Simulation summary

HSE run on Ag₂ZnSiS₄ (space group I4̄), +1.6% [110] uniaxial strain (remark: without LO-TO splitting) finished: highest optical phonon frequency at Γ = 504 cm⁻¹
GGA-PBEsol run on gamma-WO₃, uniaxial ε_[100] = -3%, ε⊥ = 0 (remark: without LO-TO splitting) finished: highest optical phonon frequency at Γ = 1061 cm⁻¹
rVV10 run on 1T-SnSe₂, +1.5% [112̄0] uniaxial strain (remark: without LO-TO splitting) finished: highest optical phonon frequency at Γ = 218 cm⁻¹
PET-MAD-S 1.6 (machine-learned potential) run on Ca2AlSi (space group Amm2) (remark: without LO-TO splitting) finished: highest optical phonon frequency at Γ = 341 cm⁻¹
GGA-PBEsol run on Mn₃Fe₅ (space group R32) (remark: without LO-TO splitting) finished: highest optical phonon frequency at Γ = 352 cm⁻¹
GGA-PBEsol run on HgCd₂S₂Se (space group R3m), same cell size and shape as HgMg₂S₂Se (remark: without LO-TO splitting) finished: highest optical phonon frequency at Γ = 302 cm⁻¹
PET-OMAD-S (machine-learned potential) run on Ti2AgPdGa2 (space group P-6m2), at 12 GPa (remark: without LO-TO splitting) finished: highest optical phonon frequency at Γ = 304 cm⁻¹
HSE06+D3(BJ) run on ZrMo₂O₈ (space group C2/m) (remark: without LO-TO splitting) finished: highest optical phonon frequency at Γ = 1045 cm⁻¹
PET-OMat-S (machine-learned potential) run on Al2NP (space group Pmc21) (remark: without LO-TO splitting) finished: highest optical phonon frequency at Γ = 642 cm⁻¹
HSE run on RuB (space group P-6m2) (remark: without LO-TO splitting) finished: highest optical phonon frequency at Γ = 550 cm⁻¹
rVV10 run on Hf₂TiS₃Se₃ (space group R3) (remark: without LO-TO splitting) finished: highest optical phonon frequency at Γ = 303 cm⁻¹
MACE-MPA-0 (machine-learned potential) run on BaZnGe₃ (space group I4mm) (remark: without LO-TO splitting) finished: highest optical phonon frequency at Γ = 181 cm⁻¹
HSE run on FeRh2In (space group P4/mmm), at 3 GPa (remark: without LO-TO splitting) finished: highest optical phonon frequency at Γ = 265 cm⁻¹
GGA-PBEsol run on Ir₂InSn (space group P4/mmm) (remark: without LO-TO splitting) finished: highest optical phonon frequency at Γ = 195 cm⁻¹
r²SCAN run on AuAlS₂ (space group R3̄m) (remark: without LO-TO splitting) finished: highest optical phonon frequency at Γ = 469 cm⁻¹
PBE0 run on zircon-type GdVO₄ (remark: without LO-TO splitting) finished: highest optical phonon frequency at Γ = 931 cm⁻¹ [measured: highest zone-centre phonon 884 cm⁻¹ (Raman)]
GGA-PBEsol run on KLiCdO₂ (space group P3m1) (remark: without LO-TO splitting) finished: highest optical phonon frequency at Γ = 498 cm⁻¹
GFN1-xTB (tight binding) run on ordered InSb₀.₂₅P₀.₇₅ (space group Pm3̄m) (remark: without LO-TO splitting) finished: highest optical phonon frequency at Γ = 292 cm⁻¹
r²SCAN run on Mo₄Pd (space group Fmmm) (remark: without LO-TO splitting) finished: highest optical phonon frequency at Γ = 262 cm⁻¹
HSE run on Ag2ZnF4 (space group I-4) (remark: without LO-TO splitting) finished: highest optical phonon frequency at Γ = 477 cm⁻¹
HSE run on Sc₃ZnN (space group Pm3̄m) (remark: without LO-TO splitting) finished: highest optical phonon frequency at Γ = 468 cm⁻¹
GGA-PBEsol run on RhCu₂Al₂ (space group P3m1) (remark: without LO-TO splitting) finished: highest optical phonon frequency at Γ = 377 cm⁻¹
r²SCAN run on LiH (space group R3m), -3% biaxial strain in the (0001) plane (remark: without LO-TO splitting) finished: highest optical phonon frequency at Γ = 1208 cm⁻¹ [measured: unstrained LiH (Fm-3m): highest zone-centre phonon 592.4 cm⁻¹]
LDA run on ordered Cd₀.₂₅Hg₀.₇₅S₀.₅Te₀.₅ (space group Amm2) (remark: without LO-TO splitting) finished: highest optical phonon frequency at Γ = 256 cm⁻¹
PET-OMat-S (machine-learned potential) run on Ta₇Al (space group Cmmm) (remark: without LO-TO splitting) finished: highest optical phonon frequency at Γ = 295 cm⁻¹
GGA-PBEsol run on L12 FePd₃, at p = 10 GPa (remark: without LO-TO splitting) finished: highest optical phonon frequency at Γ = 250 cm⁻¹
GGA-PBEsol run on NiAs-type MgSe (space group P6₃/mmc), -1.5% (0001) biaxial strain (remark: without LO-TO splitting) finished: highest optical phonon frequency at Γ = 373 cm⁻¹
r²SCAN run on CaTe (space group P6₃/mmc), pressure 1.5 GPa, wurtzite (B4) input structure (remark: without LO-TO splitting) finished: highest optical phonon frequency at Γ = 189 cm⁻¹
r2SCAN+D3(BJ) run on ordered GeS₀.₅Te₁.₅ (space group Cm) (remark: without LO-TO splitting) finished: highest optical phonon frequency at Γ = 383 cm⁻¹
PET-OMAD-S (machine-learned potential) run on TiNbGe4 (space group F222) (remark: without LO-TO splitting) finished: highest optical phonon frequency at Γ = 295 cm⁻¹
PET-OMAD-S (machine-learned potential) run on SrTe (space group Pm3̄m), same cell size and shape as BaTe (remark: without LO-TO splitting) finished: highest optical phonon frequency at Γ = 42 cm⁻¹
PET-MAD-S 1.6+D3(BJ) (machine-learned potential) run on MgHg₆Te₇ (space group R3m), uniaxial ε_[0001] = +1.6%, ε⊥ = 0 (remark: without LO-TO splitting) finished: highest optical phonon frequency at Γ = 262 cm⁻¹